Ti2TaNbAl12 (#47)
functional: LAK
remark: doubtful: it includes the strain energy of another functional's geometry
energy of formation: -0.4 eV per atom

K3CrF7 (#127)
functional: DFT-PBE
energy of formation: -2.7 eV per atom

Sr2Zr2Ir4Ga (#12)
functional: PET-MAD-S 1.6 (machine-learned potential)
remark: doubtful: it relaxed to a cell whose proportions differ from the given one's by over 8%
energy of formation: -0.6 eV per atom

Ag2PbTiO4 (I-4m2)
functional: DFT-PBE
energy of formation: -1.2 eV per atom

TiMo3Te8 (P-6m2)
functional: r2SCAN+rVV10
energy of formation: -0.4 eV per atom

Zn5S3SeTe (#21)
functional: revPBE+D3(BJ)
remark: doubtful: it includes the strain energy of another functional's geometry
energy of formation: -0.7 eV per atom

bismuth scandium oxide (#161)
functional: DFT-PBEsol
energy of formation: -2.4 eV per atom

BaSrF4 (#227)
functional: SevenNet-0+D3(BJ) (machine-learned potential)
energy of formation: -3.9 eV per atom

Sr2HfMoN4 (#12)
functional: SevenNet-l3i5 (machine-learned potential)
energy of formation: -1.0 eV per atom

NbMnCoTl (#216)
functional: DFT-PBEsol
remark: not the ground state
energy of formation: 0.3 eV per atom

Fe3Ni5Pt8 (Amm2)
functional: rev-vdW-DF2
remark: doubtful: it includes the strain energy of another functional's geometry
energy of formation: -0.1 eV per atom

MgAl4SnN6 (Cm)
functional: DFT-PBEsol
energy of formation: -1.1 eV per atom

YRu3Si2 (P6/mmm)
functional: DFT-PBEsol
energy of formation: -0.7 eV per atom

Pd8Ge3Si5 (Cm)
functional: DFT-PBE
remark: doubtful: it includes the strain energy of another functional's geometry
energy of formation: -0.5 eV per atom

HfSnS2Se2 (P3m1)
functional: DFT-r2SCAN
remark: doubtful: it includes the strain energy of another functional's geometry
energy of formation: -1.1 eV per atom

HfVPtSe6 (#156)
functional: DFT-PBE
remark: doubtful: it includes the strain energy of another functional's geometry
energy of formation: -0.8 eV per atom

Cs2Co3N2S (#191)
functional: revPBE
remark: doubtful: it includes the strain energy of another functional's geometry
energy of formation: 0.4 eV per atom

Sn6SbAs3 (#166)
functional: r2SCAN+D3(BJ)
energy of formation: 0.3 eV per atom

BiAl3O6 (#146)
functional: SevenNet-0 (machine-learned potential)
energy of formation: -2.5 eV per atom

ReSSe (#186)
functional: DFT (LDA)
remark: doubtful: it includes the strain energy of another functional's geometry
energy of formation: -0.3 eV per atom

CuAu-ordered InGaSb2
functional: revPBE
remark: doubtful: it includes the strain energy of another functional's geometry
energy of formation: -0.2 eV per atom

NaLiNb2O6 (#146)
functional: SevenNet-0 (machine-learned potential)
energy of formation: -2.5 eV per atom

Al3InN4 (#221)
functional: DFT-r2SCAN
energy of formation: -0.8 eV per atom

Mg3Zr3Tl2 (#38)
functional: DFT-PBE
remark: doubtful: it includes the strain energy of another functional's geometry
energy of formation: 0.0 eV per atom

Ti8C5 (#166)
functional: DFT-PBE
energy of formation: -0.8 eV per atom

Ca3LaGe8 (#115)
functional: revTPSS
remark: doubtful: it includes the strain energy of another functional's geometry
energy of formation: -0.6 eV per atom

NbCo2 (#227)
functional: r2SCAN+rVV10
remark: doubtful: a missing or small moment may come from starting with too little spin, or none
energy of formation: 0.0 eV per atom
experiment: formation enthalpy -13.7 kcal/mol (298 K)

Zn2SSe (#160)
functional: optB88-vdW
energy of formation: -0.8 eV per atom

TaNbO4 (Cmmm)
functional: DFT-r2SCAN
remark: doubtful: it includes the strain energy of another functional's geometry
energy of formation: -2.8 eV per atom

Ni2TaSi (P4mm)
functional: PET-OMat-S (machine-learned potential)
energy of formation: -0.3 eV per atom

ZrMoS4 (#187)
functional: DFT (LDA)
energy of formation: -1.2 eV per atom

β-Si3N4 (P63/m)
functional: DFT-PBE
remark: doubtful
energy of formation: -1.0 eV per atom
experiment: formation enthalpy -828 kJ/mol, or -1.226 eV/atom (powder, 298.15 K, fluorine combustion calorimetry)